Simulation summary

1. cubic Li3Ir in Fm-3m, #225: DFT (r2SCAN) atomic volume 13.0 A^3/atom
2. alpha-SnSe in Pnma, #62: rev-vdW-DF2 atomic volume 27.2 A^3/atom [measured: SnSe (Fm-3m): volume 27.27 Å³/atom (diffraction)]
3. orthorhombic ZrIrGe in Pnma, #62: DFT (r2SCAN) atomic volume 16.8 A^3/atom
4. orthorhombic Sc4GeTe4 in Ibam, #72: r²SCAN+rVV10 atomic volume 26.0 A^3/atom
5. Ge5Te6 in C2/c: DFT (r2SCAN) atomic volume 31.4 A^3/atom
6. InGaAsP in R3m: hybrid DFT (HSE06) atomic volume 24.3 A^3/atom
7. tetragonal LiInO2 in I41/amd, #141: HSE06+D3 atomic volume 10.4 A^3/atom
8. monoclinic AgAlSeS in Cc, #9: r²SCAN+rVV10 atomic volume 22.5 A^3/atom
9. cubic Ge3P4 in P-43m, #215: DFT (r2SCAN) atomic volume 20.4 A^3/atom
10. trigonal CaGe4O9 in P321, #150: hybrid DFT (HSE06) atomic volume 12.3 A^3/atom
11. orthorhombic Sr2Pt8P in Amm2, #38: DFT (r2SCAN) atomic volume 18.6 A^3/atom
12. Li2ZnSiSe4 in I-4: r²SCAN+rVV10 atomic volume 22.4 A^3/atom
13. monoclinic GeIrS in P21/c, #14: DFT (r2SCAN) atomic volume 16.6 A^3/atom
14. CaMo6Se8 in R-3: r²SCAN+rVV10 atomic volume 20.7 A^3/atom
15. tetragonal MgGa2SiN4 in I-42m, #121: hybrid DFT (HSE06) atomic volume 10.9 A^3/atom
16. Ba2VSi2O8 in P4bm: r²SCAN+U atomic volume 14.6 A^3/atom [measured: volume 14.53 Å³/atom (diffraction)]